Calculated properties

We ran r2SCAN+rVV10 on NaBiTi₂O₆ [P4mm, tetragonal] and found that its density is 5.75 g/cm³ and its cohesive energy is 5.75 eV/atom. Experimentally, Na0.5Bi0.5TiO3 (alloy, rhombohedral perovskite, R3c) has a density of 6.01 g/cm³ (ceramic, X-ray density, powder XRD Rietveld).
When CsCaCl₃ [R-3c, rhombohedral] is calculated with G0W0 from r2SCAN, the calculated excess of the least direct gap over the band gap by G0W0, before the exciton is 0.00 eV.
We ran r2SCAN+U on TiVF₆ [R-3, rhombohedral] and found that its largest atomic moment is 2.11 μB, its magnetisation is 0.32 T and its lead of parallel spins over the best other order is 8.3 meV per magnetic atom.
We ran r2SCAN meta-GGA on Ir₂GeSi [P2₁/m, monoclinic] and found that its net magnetic moment is 0.00 μB per atom.
We ran r2SCAN+U+rVV10 on W₂Br₃Cl₃ [Amm2, orthorhombic] and found that its volume is 27.6 Å³ per atom.
When LiCaAu₂P₂ [P-3m1, trigonal] is calculated with r2SCAN meta-GGA, the density is 7.23 g/cm³, the cohesive energy is 3.59 eV/atom and the states at Fermi level is 0.18 per eV per atom.
When MgMnO₂(OH)₂ [Fdd2, orthorhombic] is calculated with PBE+U, the largest atomic moment is 2.88 μB, the magnetisation is 0.54 T and the lead of parallel spins over the best other order is 9 meV per magnetic atom.
We ran r2SCAN meta-GGA on ZrPtSi [Pnma, orthorhombic] and found that its volume is 16.4 Å³ per atom. Experimentally, ZrPtSi (Pnma) has a volume of 16.17 Å³/atom (295 K, diffraction).
We ran r2SCAN meta-GGA on Li₂ReO₃ [R-3c, rhombohedral] and found that its calculated band gap is 1.34 eV.
We ran HSE06 hybrid DFT on bixbyite Al₂O₃ [Ia-3, cubic] and found that its net magnetic moment is 0.00 μB per atom.
We ran r2SCAN meta-GGA on GdCo2Ni3 [P6/mmm] and found that its density is 9.24 g/cm³, its energy above competing phases is 106 meV/atom, its cohesive energy is 4.68 eV/atom and its states at Fermi level is 1.38 per eV per atom.
When CuPt-type Ga₂SbAs is calculated with r2SCAN+rVV10, the formation energy is -0.28 eV per atom.